Computed values

Crystal; Space group; System; Theory; Remark; Result; measured
Rb₂NiSb₂; Cmcm, orthorhombic; (100) slab, d_slab = 14.7 Å; GGA-PBEsol; -; surface formation energy 0.21 J m-2; -
Na₂MnTiS₄; P2/m, monoclinic; point defect Cu_Mn, site fraction 1/4; r²SCAN; -; "length of lattice vector a 6.444 angstrom; unit-cell edge length b 3.572 angstrom; lattice parameter c 6.857 angstrom; average distance from the impurity site to the 6 nearest atoms 2.517 angstrom; change in cell volume per atom -0.464 %"; -
A-site-ordered spinel CuGaCr₄S₈; -; -; r²SCAN; not the ground state; largest local spin magnetic moment μ_spin 2.886 Bohr magnetons; ordered moment 2.47 μB (for Cr, 2 K, powder neutron diffraction)
Sc₃Si; Pnma, orthorhombic; (010) slab, d_slab = 12.6 Å; GGA-PBEsol; -; near-Fermi-level density of states (DOS, window half-width ≈ 0.2 eV) 1.275 states/eV per atom; -
molybdenum monophosphide (MoP); P3m1, trigonal; point defect Y_Mo, site fraction 1/18; r²SCAN+SOC; -; near-Fermi-level density of states (DOS, window half-width ≈ 0.4 eV) 0.405 states/eV per atom; -
RbAg₃Te₂; P3̄m1, trigonal; point defect Hᵢ⁰, supercell of 36 atoms; DFT-LDA; -; "total magnetic moment per cell 1 Bohr magnetons; largest local spin magnetic moment μ_spin 0.178 Bohr magnetons"; -
TiNbMo₆; Amm2, orthorhombic; point defect Ti_Mo⁰ (site 1 of 4), 32-atom cell, μ_i = μ_i(pure element); OFR2; doubtful: it includes the strain energy of another functional's geometry; formation energy -0.02 eV; -
Cs2VOF5; I4mm; (100) surface, 9.3 Å film; r²SCAN; -; valence band maximum below the vacuum level 7.92 eV; -
plumbous oxide (PbO); I4/m, tetragonal; point defect Li_Pb, site fraction 1/12; r²SCAN; doubtful: it includes the strain energy of another functional's geometry; substitution energy E_sub -0.16 eV; -
Ti6CoRu7Al2; C2; -; HSE; -; calculated E_gap 0.00 eV; -
Rb₃AuSn₄; Pmmn, orthorhombic; (100) slab, d_slab = 14.1 Å; r²SCAN; -; surface formation energy 0.26 J m-2; -
CsHSe; R3m, rhombohedral; point defect Sb_Se, site fraction 1/16; r²SCAN+D3(BJ); doubtful: the result may have an error that comes from the set-up or the analysis; largest local spin magnetic moment μ_spin 0.066 Bohr magnetons; -
LaYS₂; R3̄m, rhombohedral; (112̄0) slab, d_slab = 7.9 Å; BLYP; doubtful: it includes the strain energy of another functional's geometry; surface formation energy 0.88 J m-2; -
CaPt3Ga2; P6/mmm; -; r²SCAN+SOC; doubtful; near-Fermi-level density of states (DOS, window half-width ≈ 0.4 eV) 0.249 states/eV per atom; -
NiBi₃; Pnma, orthorhombic; (010) slab, d_slab = 10.2 Å; GGA-PBEsol; -; surface formation energy 0.61 J m-2; -
Rb₄SbAsSn₂H₂; Pm, monoclinic; -; HSE; -; "mean interatomic distance between antimony and its 2 nearest neighbouring atoms 2.868 angstrom; mean interatomic distance between arsenic and its 2 nearest neighbouring atoms 2.745 angstrom"; -
Ti₂Bi; I4/mmm, tetragonal; point defect Pb_Bi, site fraction 1/10; GGA-PBEsol; -; substitution energy E_sub 0.45 eV; -
K4RuN6O12; R-3; -; HSE; -; "calculated max. energy gap near E_F 4.071 eV; calculated HOMO-LUMO gap 4.071 eV"; -
Rb₄K₂Fe₂O₅; Cm, monoclinic; point defect V_O⁰ (site 3 of 3), supercell of 26 atoms; r²SCAN; -; "mean outward NN displacement Δr around the defect 0.429 angstrom; largest displacement magnitude among host-lattice atoms 0.934 angstrom"; -
RhPtGe₂; Pmn2₁, orthorhombic; -; r²SCAN; -; "length of lattice vector a 3.633 angstrom; unit-cell edge length b 5.550 angstrom; lattice parameter c 6.241 angstrom"; -
Ti₅O₂; -; (001) thin film, slab thickness of about 8 Å; rev-vdW-DF2; -; workfunction 2.96 eV; -
Sc₂GeTe; R3̄m, rhombohedral; point defect As_Te, site fraction 1/7; AM05; -; near-Fermi-level density of states (DOS, window half-width ≈ 0.4 eV) 0.316 states/eV per atom; -
ordered Mg₀.₆₂₅Zn₀.₃₇₅O; R3̄m, rhombohedral; point defect Cu_Mg (site 2 of 3), 6.67% Cu-doped; r²SCAN+D3(BJ)-ATM; -; "total magnetic moment per cell 1 Bohr magnetons; largest local spin magnetic moment μ_spin 0.689 Bohr magnetons"; -
MnFe₈Pd₃; Pmmm, orthorhombic; -; GGA-PBEsol; -; magnetization M 2.19 μ_B/atom; -
Sr2ZnNAs; P21/m; -; DD-PBE0; -; calculated E_gap 1.30 eV; -
Mn₃Fe₃Ge₂; P6̄m2, hexagonal; -; SOGGA11; -; "near-Fermi-level density of states (DOS, window half-width ≈ 0.4 eV) 1.224 states/eV per atom; degree of spin polarisation around E_F 4.71 %; largest local spin magnetic moment μ_spin 1.885 Bohr magnetons"; -
ScAl₅N₆; P31m, trigonal; -; MACE-MPA-0 (machine-learned potential); -; volume 11.2 Å³ per atom; -
CuAlSTe; I2₁2₁2₁, orthorhombic; point defect Co_Al, site fraction 1/8; DFT-LDA; doubtful: it includes the strain energy of another functional's geometry; substitution energy E_sub 2.57 eV; -
AgAu₃Sn; C2/c, monoclinic; point defect Au_Sn⁰, 30-atom cell, μ_i = μ_i(pure element); GGA-PBEsol; -; formation energy 0.35 eV; -
GeAs₅; C2/m, monoclinic; -; GGA-PBEsol; -; volume 19.3 Å³ per atom; -
Mg₄Zr₂Ag₃AuGa₄; Pm, monoclinic; -; r²SCAN; -; ΔH_f -0.31 eV/atom; -
Na₂TaVSe₄; P6̄m2, hexagonal; (112̄0) slab, d_slab = 8.6 Å; r²SCAN+D3(BJ)-ATM; doubtful: it includes the strain energy of another functional's geometry; surface formation energy 0.83 J m-2; -